Calculations on hafnium indium carbide MAX phase with HSE yield a cell length a of 3.317 Å and a lattice constant c of 14.818 Å. Experiment gives it a = 3.31 Å (powder, X-ray diffraction).
Calculations on Li2GeO3 [Cmc21] with HSE yield an elastic stiffness coefficient c$_{33}$ of 138 GPa, an elastic stiffness coefficient c$_{44}$ of 57.2 GPa and an elastic stiffness coefficient c$_{66}$ of 38.6 GPa.
Calculations on lawrencite (ferrous chloride) [#166] with HSE yield a cell length a of 3.612 Å and a lattice constant c of 19.899 Å. Measurements on FeCl2 (R-3m) find a = 3.593, c = 17.6 Å (CdCl2 type, 298 K).
With AM05, we obtain for hexaindium heptasulfide [#11] a cell length a of 9.091 Å, a lattice parameter b of 3.886 Å, a lattice constant c of 17.245 Å and a ∠(a, c) of 101.90 deg. Experiment gives it a = 9.09, b = 3.887 Å (crystal structure determination, on the paper's own axes).
With PET-OMATPES (a learned potential that was trained on r2SCAN), at its own relaxed structure and not DFT's, we obtain for Pd$_3$Pb [#221] a mean atomic volume of 16.9 Å³ per atom. Measurements on it find a volume of 16.16 Å³/atom (diffraction).
Calculations on cubic perovskite cesium calcium chloride [#221] with SCAN yield a cell length a of 5.394 Å. When it is measured, a = 5.396 Å (perovskite).
With GGA-PBEsol, we obtain for manganese sulfate [#63] a cell length a of 5.280 Å, a lattice parameter b of 8.073 Å and a lattice constant c of 6.750 Å. Experimentally, it has a = 5.267, b = 8.046, c = 6.848 Å (diffraction, on the paper's own axes).
Calculations on bismuth selenoiodide [#62] with r2SCANh yield a cell length a of 8.941 Å, a lattice parameter b of 4.249 Å and a lattice constant c of 11.029 Å. Measurements on BiSeI (Pnma) find a = 8.697, b = 4.221, c = 10.574 Å (293 K, diffraction, on the paper's own axes).